Within r2SCAN+rVV10, S₂SeTeW₂ in Cm (+0.5% uniaxial strain along [001]) (remark: without LO-TO splitting) is found to have a top zone-centre optical mode of 416 cm^-1.
Within DFT (r2SCAN), CaCdNi₂ in R3̄m (on the lattice of BaNi2Cd) (remark: without LO-TO splitting) is found to have a top zone-centre optical mode of 223 cm^-1.
Within DFT-PBEsol, LaMg2Ag4 in I4/mmm (remark: without LO-TO splitting) is found to have a top zone-centre optical mode of 363 cm^-1.
Within DFT (r2SCAN), FrGaO2 in I-42d (on the lattice of FrInO2) (remark: doubtful; without LO-TO splitting) is found to have a top zone-centre optical mode of 682 cm^-1.
Within MACE-MPA-0 (machine-learned potential), Ca₂HfOS₃ in Immm (remark: without LO-TO splitting) is found to have a top zone-centre optical mode of 501 cm^-1.
LiNaSe in R3̄m was studied in DFT-PBEsol (remark: doubtful; without LO-TO splitting), where its top zone-centre optical mode equals 375 cm^-1.
BiS₂Ti in P6̄m2 (+1.8% shear strain between [11-20] and [0001]) was studied in hybrid DFT (HSE06) (remark: without LO-TO splitting), where its top zone-centre optical mode equals 408 cm^-1.
AlAs₂Ga₃P₂ in R3m (+3% biaxial strain in the (11-20) plane) was studied in DFT-PBEsol (remark: without LO-TO splitting), where its top zone-centre optical mode equals 402 cm^-1.
Cd₅Hg₃S₈ in P3m1 (-3% biaxial strain in the (0001) plane) was studied in Stillinger-Weber (force field) (remark: without LO-TO splitting), where its top zone-centre optical mode equals 393 cm^-1.
Within rVV10, AlBiSe in P2₁/m (+2.4% uniaxial strain along [010]) (remark: without LO-TO splitting) is found to have a top zone-centre optical mode of 359 cm^-1.
Within DFT-PBEsol, Mg3PtCu2 in P4/mmm (remark: without LO-TO splitting) is found to have a top zone-centre optical mode of 299 cm^-1.
Ga2BAs3 in Imm2 was studied in DFT-PBEsol (remark: without LO-TO splitting), where its top zone-centre optical mode equals 606 cm^-1.
Within DFT (r2SCAN), PbO2 in C2/m (+1% uniaxial strain along [010]) (remark: without LO-TO splitting) is found to have a top zone-centre optical mode of 636 cm^-1. When unstrained PbO2 (P42/mnm) is measured, the highest zone-centre phonon is 653 cm⁻¹ (Raman).
In₂NZn₆ in Fm3̄m was studied in PET-OMat-S (machine-learned potential) (remark: without LO-TO splitting), where its top zone-centre optical mode equals 201 cm^-1.
Within DFT (r2SCAN), Cs₄Cu₄SeTe₃ in Cm (-1.5% uniaxial strain along [100]) (remark: without LO-TO splitting) is found to have a top zone-centre optical mode of 304 cm^-1.
Within hybrid DFT (HSE06), PdCd in Pm-3m (on the lattice of PdIn) (remark: without LO-TO splitting) is found to have a top zone-centre optical mode of 152 cm^-1.